Calculated properties

Q: What does PET-MAD-S 1.6 (machine-learned potential) give for Ir2RuW (space group Cmcm)?
A: The V/N is 14.3 Å³/atom.

Task: estimate the PET-OMat-S+D3(BJ) (machine-learned potential) result for MgZn2N2 (space group P-3m1) (+1% biaxial strain in the (0001) plane).
Answer: E(ε) − E(0) 2.016 meV/atom and average in-plane stress (σxx + σyy)/2 (tensile > 0) 2.975 GPa

Task: estimate the SCAN result for ZnAg2SiSe2S2 (space group Pc) (remark: doubtful: it includes the strain energy of another functional's geometry).
Answer: E_f -0.50 eV atom⁻¹

Q: What does DFT (PBEsol) give for Bi3AgO6 (space group P2/m) (remark: without LO-TO splitting)?
A: The highest optical phonon frequency at Γ is 572 cm-1.

Task: estimate the PET-MAD-S 1.6 (machine-learned potential) result for Cd3YLa2 (space group P-3m1).
Answer: polycrystalline shear wave velocity 1.591 km/s and Debye temperature (elastic) 173.9 K

Q: What does rVV10 give for SbS2 (space group C2/m)?
A: The V/N is 24.3 Å³/atom.

Task: estimate the hybrid DFT (HSE06) result for CuCs5SbAs (space group R3m).
Answer: calculated lowest direct bandgap 1.821 eV

Task: estimate the DFT (r2SCAN) result for Cd2Na2SSe2 (space group C2/m).
Answer: E_f -0.98 eV atom⁻¹

Q: What does DFT (r2SCAN) give for Ru2RhPt (space group P2/m)?
A: The V/N is 14.0 Å³/atom.

Q: What does PET-OMat-S (machine-learned potential) give for Si3GeO8 (space group P1)?
A: The maximum zone-centre phonon frequency ω_max of the modelled cell is 1142 cm-1 and the energy relative to the composition-weighted average of GeO2 and SiO2 in their Ama2 forms is 7.808 meV/atom.

Task: estimate the r2SCAN+SOC result for BaSb (space group P-62m) (remark: doubtful: it includes the strain energy of another functional's geometry).
Answer: E_f -1.23 eV atom⁻¹

Task: estimate the DFT (LDA) result for BaSiCl4F2 (space group I4/mmm).
Answer: calculated band gap Eg 3.93 eV

Q: What does DFT (PBEsol) give for Zr2CoIr3In2 (space group C222) (+2% biaxial strain in the (010) plane)?
A: The V/N is 16.6 Å³/atom.

Q: What does PET-MAD-S 1.6 (machine-learned potential) give for PoAlGaS4 (space group I-4)?
A: The GH is 21.11 GPa, the Hill Young's modulus EH is 48.57 GPa, the maximum zone-centre phonon frequency ω_max of the modelled cell is 473.6 cm-1, the Poisson's ratio (Voigt–Reuss–Hill average) is 0.150, the longitudinal sound velocity vl (polycrystalline) is 3.494 km/s and the polycrystalline shear wave velocity is 2.241 km/s.

Q: What does DFT (PBEsol) give for BaNa2O2 (space group P-3m1)?
A: The incompressibility is 61 GPa.

As measured, LiBO2 (P21/c) has a volume of 9.26 Å³/atom (diffraction).
Q: What does r2SCAN+D3(BJ) give for LiBO2 (space group C2/c)?
A: The V/N is 9.5 Å³/atom.

Task: estimate the DFT (LDA) result for Cd5OTe4 (space group I-4m2).
Answer: E_f -0.44 eV atom⁻¹

Task: estimate the MACE-MPA-0 (machine-learned potential) result for Ga2Al3P3Se3 (space group Pmm2).
Answer: E_f -0.64 eV atom⁻¹

Q: What does BEEF-vdW give for MgAg2Sn (space group P4/mmm)?
A: The E_f is -0.09 eV atom⁻¹.

Task: estimate the DFT (r2SCAN) result for Rb2SeCl4Br2 (space group I4/mmm).
Answer: me* 0.51 m₀

Q: What does DFT (PBEsol) give for ditantalum silicide (space group I4/mcm)?
A: The V/N is 15.8 Å³/atom.

Task: estimate the DFT (PBEsol) result for RbCsS (space group F-43m) (remark: doubtful).
Answer: harmonic average of the effective mass of holes over crystal directions 2.136 m₀

Q: What does DFT (r2SCAN) give for Al6N2P3As (space group P3m1)?
A: The V/N is 17.3 Å³/atom.

Q: What does Stillinger-Weber (force field) give for Zn2Cd6SSe7 (space group P3m1) ((0001) in-plane biaxial strain of +3%)?
A: The V/N is 27.0 Å³/atom.

Q: What does r2SCAN+rVV10 give for MgNaCsSe2 (space group I-4m2)?
A: The V/N is 29.8 Å³/atom.

Q: What does PET-MAD-S 1.6+D3(BJ) (machine-learned potential) give for Zn2AcPN4 (space group I-42m) ((100) in-plane biaxial strain of +0.75%)?
A: The V/N is 12.3 Å³/atom.

Task: estimate the DFT (r2SCAN) result for Pt2AlGa (space group P4/mmm).
Answer: V/N 14.6 Å³/atom

Task: estimate the DFT (PBEsol) result for PtZn2Ga (space group P63/mmc).
Answer: lowest zone-center optical phonon frequency (negative if imaginary) 48.23 cm-1, 300 K lattice-scattering resistivity in the basal plane 10.26 μΩ cm, 300 K lattice-scattering resistivity along c 28.88 μΩ cm, electron-phonon interaction constant lambda 0.424 and mean free path le of conduction electrons at 300 K 10.40 nm

Task: estimate the DFT (r2SCAN) result for Sn2ZrGeO8 (space group I-4).
Answer: calculated lowest direct bandgap 2.967 eV

Q: What does rVV10 give for As2Sb2S3 (space group R-3m)?
A: The lowest zone-center optical phonon frequency (negative if imaginary) is -83.52 cm-1.

Task: estimate the DSH result for C2F4 (space group P21/c) (at 2 GPa).
Answer: calculated lowest direct bandgap 9.901 eV

Q: What does DFT (PBEsol) give for Mg5S3SeTe (space group R3m)?
A: The E_f is -1.22 eV atom⁻¹.